Simulation summary

crystal & space group & case & method & remark & result & experiment \\
\hline
ScTaS$_{2}$Te$_{2}$ & P3m1, No. 156 & - & LDA (VWN) & - & density of states within about 0.2 eV of the Fermi level 0.674 states/eV per atom & - \\
NbTi$_{3}$Si$_{2}$Ge$_{2}$ & Pmmm, No. 47 & 7.5 GPa & PBEsol & - & longest distance from Ti to its first shell of neighbours 2.900 Å; change in volume -4.886 % & - \\
La$_{2}$AuAgAl$_{6}$ & P4mm, No. 99 & +2% uniaxial deformation along [010] & PBEsol & - & density of states within about 0.2 eV of the Fermi level 0.267 states/eV per atom; energy relative to the unstrained cell 2.795 meV/atom; uniaxial stress, positive in tension 2.227 GPa & - \\
ZrTaC$_{2}$ & R-3m, No. 166 & - & PBE & - & volume 12.1 Å³ per atom & - \\
MnCoPdNi & Pmm2, No. 25 & biaxial ε$_{∥}$ = +2%, (010) plane & SevenNet-l3i5 (machine-learned potential) & doubtful: it relaxed to a cell whose proportions differ from the given one's by over 8% & volume 12.4 Å³ per atom & - \\
Sn2Pb2Se3Te & P4/mmm & - & PET-OMAD-S (machine-learned potential) & - & shear modulus (Hill average) 21.95 GPa; Young's modulus (Hill average) 57.51 GPa; elastic constant C11 128.5 GPa; elastic constant C12 11.42 GPa; elastic constant C13 11.64 GPa; elastic constant C33 128.0 GPa & - \\
Cu$_{3}$Sn & P6$_{3}$/mmc, No. 194 & +1.5% uniaxial deformation along [1-100] & r2SCAN & - & lattice constant a 5.586 Å; density 9.099 g/cm³; mean distance to the nearest neighbour 2.609 Å; shortest distance from Sn to its first shell of neighbours 2.720 Å; longest distance from Sn to its first shell of neighbours 2.795 Å; mean transverse strain -0.570 % & unstrained Cu3Sn (orthorhombic Cu3Ti type, Pmmn): density 8.9 g/cm³ \\
Li3Mg3Ag2 & Amm2 & -1% biaxial strain in the (001) plane & PBEsol & - & computed band gap 0.00 eV & - \\
CeRhIn$_{5}$ & P4/mmm, No. 123 & (001) biaxial strain, ε$_{∥}$ = -3.6%, ε$_{⊥}$ = 0 & PBE & - & mean distance to the nearest neighbour 2.863 Å; shortest distance from In to its first shell of neighbours 2.723 Å; longest distance from In to its first shell of neighbours 3.222 Å & - \\
fluorite CaF$_{2}$ & - & biaxial ε$_{∥}$ = -1.2%, (001) plane & HSE06@PBE & - & computed smallest direct gap 9.863 eV & unstrained CaF2 (Fm-3m): smallest direct gap 12.1 eV (far-UV reflectance) \\
LiFeN & P6$_{3}$mc, No. 186 & -1.5% uniaxial deformation along [0001] & vdW-DF-C09 & - & volume 10.3 Å³ per atom & - \\
SnSi$_{2}$ & I-4m2, No. 119 & biaxial ε$_{∥}$ = +0.8%, (110) plane & r2SCAN & - & lattice constant a 4.111 Å; lattice constant c 17.65 Å; density 3.895 g/cm³; mean distance to the nearest neighbour 2.501 Å; shortest distance from Sn to its first shell of neighbours 2.576 Å; longest distance from Sn to its first shell of neighbours 2.586 Å & - \\
TaNbO5 & Pmc21 & - & r2SCAN & doubtful & hole mass (harmonic mean over directions) 4.400 m_e & - \\
TiW & Cmmm, No. 65 & biaxial ε$_{∥}$ = +2%, (010) plane & PET-OMAD-S (machine-learned potential) & without LO-TO splitting & highest zone-center phonon 224 cm⁻¹ & - \\
CuGaSSe & Pmm2, No. 25 & - & MS2 & doubtful: the gap is so narrow that the bands may be inverted & electron effective mass 0.07 electron masses & - \\
Sr$_{4}$Cl$_{5}$F$_{3}$ & P-43m, No. 215 & - & LDA & doubtful: it includes the strain energy of another functional's geometry & formation energy -3.21 eV per atom & - \\